DFT results

Compound & Symmetry & Case & Functional & Remark & Result & measured \\
\hline
lautite (CuAsS) & - & (010)-oriented surface, 5.7 Å film & DFT (LDA) & - & ionization potential 5.05 eV & - \\
PtSn4 & Ccce & (001) surface, 12.8 Å film & DFT-PBEsol & - & near-Fermi-level density of states (DOS, window half-width ≈ 0.2 eV) 0.474 states/eV per atom & - \\
(112̄0) Ag₂GaAlO₄ surface & P3̄m1, trigonal & 4.5 Å film & DFT-PBE & - & mean nearest-neighbour distance 1.904 angstrom; z_max − z_min of the slab's atomic positions 3.168 angstrom; min. internuclear distance 1.769 angstrom & - \\
TaTiSi4 & F222 & (110) surface, 8.3 Å film & DFT-PBEsol & - & work function 4.29 eV & - \\
ZrTiO4 & I-4m2 & (100) surface, 5.8 Å film & r²SCAN+D3(BJ) & - & ionization potential 6.91 eV & - \\
(112̄0) Ga₄AlSb₅ surface & R3m, rhombohedral & 6.6 Å film & DFT-PBE & - & ionization potential 4.65 eV & - \\
Bi₂Se₃ & Pnma, orthorhombic & - & PBE+D3(BJ) & - & cell length a 11.66 angstrom; lattice constant b 4.119 angstrom; lattice parameter c 11.43 angstrom & a = 11.83, b = 4.09, c = 11.62 Å (diffraction, on the paper's own axes) \\
ScAlO₃ & R3c, rhombohedral & neutral scandium vacancy, 40-atom cell & DFT-r2SCAN & - & net spin magnetization integrated over the cell 3 μB; largest on-site spin moment 0.609 μB & - \\
ZnCd₃TeSe₃ & R3m, rhombohedral & - & PET-OMat-S (machine-learned potential) & - & Voigt–Reuss–Hill shear modulus 17.07 GPa; Young's modulus (Voigt–Reuss–Hill average) 45.28 GPa; ω_max(Γ) of the simulation cell 173.4 cm⁻¹; mixing enthalpy with respect to P4̄3m ZnCd₃Te₄ and P4̄3m ZnCd₃Se₄ 10.82 meV per atom & - \\
B12Ge2C & Cm & - & DFT-PBE & doubtful: it includes the strain energy of another functional's geometry & E_form 0.11 eV atom⁻¹ & - \\
HfSnO4 & P21/c & (010) surface, 7.2 Å film & DFT-PBEsol & - & electron affinity (EA) 5.42 eV & - \\
LaEuVPO₈ & I4̄m2, tetragonal & - & MS2 & - & near-Fermi-level density of states (DOS, window half-width ≈ 0.4 eV) 0.441 states/eV per atom; spin polarisation in the vicinity of the Fermi level 70.93 %; largest on-site spin moment 5.953 μB & - \\
(100) MgSiO₃ surface & C2/m, monoclinic & 20.7 Å film & DFT-PBE & - & ionization potential 6.48 eV & - \\
ZnBi2O6 & P42/mnm & (001) surface, 19.9 Å film & DFT-PBE & - & surface energy γ 1.41 J m-2 & - \\
ScSn₂ & I4₁/amd, tetragonal & hafnium substitutional on scandium, 12.5% Hf & DFT (LDA) & - & near-Fermi-level density of states (DOS, window half-width ≈ 0.4 eV) 0.409 states/eV per atom & - \\
Ba2SnPbO6 & - & (100) film, about 9 Å thick & vdW-DF-C09 & - & electron affinity (EA) 5.42 eV & - \\